- cubic LuCaNa3Se4 (#215): DFT-PBEsol calculated band-gap energy 2.30 eV
- tetragonal Ti2SnSrO6 (#99): PBE+U calculated band-gap energy 1.94 eV
- wurtzite CdS (P63mc): GW (G0W0@PBE) calculated band-gap energy 1.96 eV; vs measured: band gap 2.42 eV (hexagonal)
- rhombohedral Si2CGe (#160), -1% biaxial strain parallel to (0001): DFT (LDA) calculated band-gap energy 0.00 eV
- hexagonal AlSc2Sb3 (#187): vdW-DF-cx calculated band-gap energy 0.00 eV
- monoclinic Cd2ZnMg3S3Se3 (#8), uniaxial strain ∥ [010]: -1.5%: DFT-PBEsol calculated band-gap energy 1.56 eV
- MoS2, sheet, uniaxial strain ε_yy = +0.8%, y in-plane and ⊥ shortest lattice vector: DFT (LDA) calculated band-gap energy 1.83 eV
- GaAl3N4 (P-43m), -2% biaxial strain in the (001) plane: GW (G0W0@PBE) calculated band-gap energy 4.59 eV; vs measured: Al0.75Ga0.25N (alloy, wurtzite, P63mc): band gap 5.25 eV (film, 300 K, deep-UV photoluminescence)
- AlBN2, sheet: PBE0@PBE calculated band-gap energy 5.33 eV
- tetragonal SnZrSr2O6 (#123): HSE06@PBE calculated band-gap energy 5.46 eV
- SbAsN2, sheet, both in-plane lattice constants changed by +2.25%: HSE06@PBE calculated band-gap energy 2.60 eV
- rhombohedral TiZrO4 (#166): DFT-PBEsol calculated band-gap energy 1.52 eV; vs measured: TiZrO4 (alloy, Pbcn): band gap 3.65 eV (diffuse reflectance at room temperature)
- cubic ErS (#225): WC (remark: not the ground state) calculated band-gap energy 0.00 eV
- tetragonal AlGaIn2N4 (#111): B3LYP calculated band-gap energy 2.21 eV
- CdHgSSe (R3m): HSEsol calculated band-gap energy 0.66 eV
- orthorhombic WSi (#65): DFT-PBE calculated band-gap energy 0.00 eV
- Li2NbVF6 (R3), +3.38% shear strain between [0001] and [11-20]: PW91 (remark: doubtful) calculated band-gap energy 0.38 eV
- Li2HfMoO6 (R3): LDA (VWN) calculated band-gap energy 2.45 eV
- AgYS2 (R-3m), on the lattice of NaYS2: HSE06@PBE calculated band-gap energy 3.17 eV
- LiAgP2Se6 (C2), on the lattice of LiAgP2Te6: DFT-PBE calculated band-gap energy 0.72 eV
- rhombohedral AlInNSb (#160), under an applied pressure of 4 GPa: DFT (LDA) calculated band-gap energy 0.00 eV
- rutile HfO2, +3.6% biaxial strain parallel to (001): DFT-PBE calculated band-gap energy 3.72 eV; vs measured: unstrained HfO2 (phase not stated): band gap 5.8 eV (approximate)
- monoclinic MnCdSeTe (#8): DFT (LDA) calculated band-gap energy 0.29 eV
- rhombohedral LaScO3 (#161): DFT-HSE06 calculated band-gap energy 6.00 eV; vs measured: LaScO3 (Pnma): band gap 6.0 eV (onset of optical conductivity)
- trigonal Cd4SSe2Te (#156): DFT-PBE (remark: doubtful: the gap is so narrow that the bands may be crossed or inverted) calculated band-gap energy 0.03 eV
- rhombohedral SnPbO3 (#155): DFT-PBEsol calculated band-gap energy 1.40 eV; vs measured: SnPbO3 (Fd-3m): band gap 2.8 eV (powder, UV-vis diffuse reflectance)
- rhombohedral Mo2Ti2C3 (#160), +2% biaxial strain parallel to (0001): DFT-r2SCAN calculated band-gap energy 0.00 eV
- tetragonal MnNbBaP2 (#119): optB88-vdW calculated band-gap energy 0.00 eV
- monoclinic Ga4P3F3 (#5): DFT-PBE calculated band-gap energy 0.72 eV
- 6H-SiC, -1.2% biaxial strain parallel to (11-20): DFT (LDA) calculated band-gap energy 1.91 eV; vs measured: unstrained SiC (6H, P63mc): band gap 3.02 eV (0 K, indirect)
- tetragonal LiCs2SbCl6 (#123), ordered P4/mmm structure with 33% unlike-atom pairs: DFT-PBEsol calculated band-gap energy 0.44 eV
- orthorhombic HfZr4O10 (#71), under an applied pressure of 3 GPa: DFT-HSE06 calculated band-gap energy 5.05 eV